Computed values

compound; space group; case; experiment; method; volume [Å³/atom]
AlGaN2; P3m1; -; -; DFT (PBE); 11
WTiO4; Cmmm; -; -; PET-OMAD-S (machine-learned potential); 11
W3NbS7Se; P3m1; -1% (0001) biaxial strain; -; r2SCAN+D3(BJ); 18
Sr2ZrTiO6; Fm-3m; -; -; SevenNet-l3i5 (machine-learned potential); 13
SnGeSi; P3m1; -1.2% uniaxial strain along [0001]; -; DFT (PBE); 26
GaAlO3; R3c; -1.5% uniaxial strain along [0001]; -; SevenNet-l3i5 (machine-learned potential); 9
Ta2CuNiAl8; P4/mmm; -; -; DFT (PBEsol); 18
MgPb2TeO6; Fm-3m; -0.5% biaxial strain in the (001) plane; unstrained MgPb2TeO6 (Fm-3m): volume = 12.79 Å³/atom (diffraction); CHGNet 0.3.0 (machine-learned potential); 13
WMo7N8; P-6m2; +1% strain applied along the [0001] axis; -; PET-OMat-S (machine-learned potential); 10
TaNb2N3; P-6m2; -2% uniaxial strain along [11-20]; -; MACE-MPA-0 (machine-learned potential); 11
SiGe; Pmma; +1% (010) biaxial strain; -; GFN1-xTB (tight binding); 23
stannite-type Cu2CdSnSe4; -; -; volume = 24.26 Å³/atom (diffraction); PET-OMAD-S (machine-learned potential); 24
Al2TaNbO8; Pnc2; -0.75% (100) biaxial strain; -; DFT (PBEsol); 10
TaWSSe3; P3m1; -; -; rev-vdW-DF2; 21
MgZn3O4; Cm; +1% strain applied along the [001] axis; -; PW91; 12
InGa3O6; Cm; +4.5% (001) biaxial strain; -; DFT (PBE); 13